Simulation summary

| crystal | symmetry | experimental value | theory | volume per atom [Å³/atom] |
|---|---|---|---|---|
| monoclinic Ga2ZnAu6 | C2/m | - | r2SCAN | 17.7 |
| Mg2GaSn | P4/mmm | - | r2SCAN | 21.0 |
| monoclinic Pd2Mg3Sr2 | C2/m | - | r2SCAN | 25.2 |
| orthorhombic AlV5 | Cmmm | - | r2SCAN | 13.9 |
| hexagonal Cr3S4 | P63/m | Cr3S4 (C2/m): volume = 15.71 Å³/atom (diffraction) | r2SCAN | 18.5 |
| Nd7S6Cl9 | P2/c | volume = 25.11 Å³/atom (diffraction) | r²SCAN+rVV10 | 25.4 |
| monoclinic KAgN2O6 | C2/c | KAgN2O6 (P21/c): volume = 14.08 Å³/atom (diffraction) | r2SCAN | 14.5 |
| tetragonal NbAlO4 | I41md | - | r2SCAN | 10.3 |
| cubic Np4KO12 | Im-3m | - | r2SCAN | 16.8 |
| monoclinic Y4CSe | C2/c | - | r2SCAN | 25.8 |
| rhombohedral VMg2Y3S8 | R-3m | - | r2SCAN | 23.3 |
| hexagonal Sn6Fe6Ti | P6/mmm | - | r2SCAN | 16.8 |
| orthorhombic Cu4Ca3Ge4 | Immm | - | r2SCAN | 18.0 |
| orthorhombic PtCs2Br2Cl2 | Pmm2 | - | r²SCAN+rVV10 | 37.9 |
| tetragonal SrCsHF2 | P4/mmm | - | r2SCAN | 21.9 |
| triclinic TcAgO4F | P-1 | - | r²SCAN+rVV10 | 13.3 |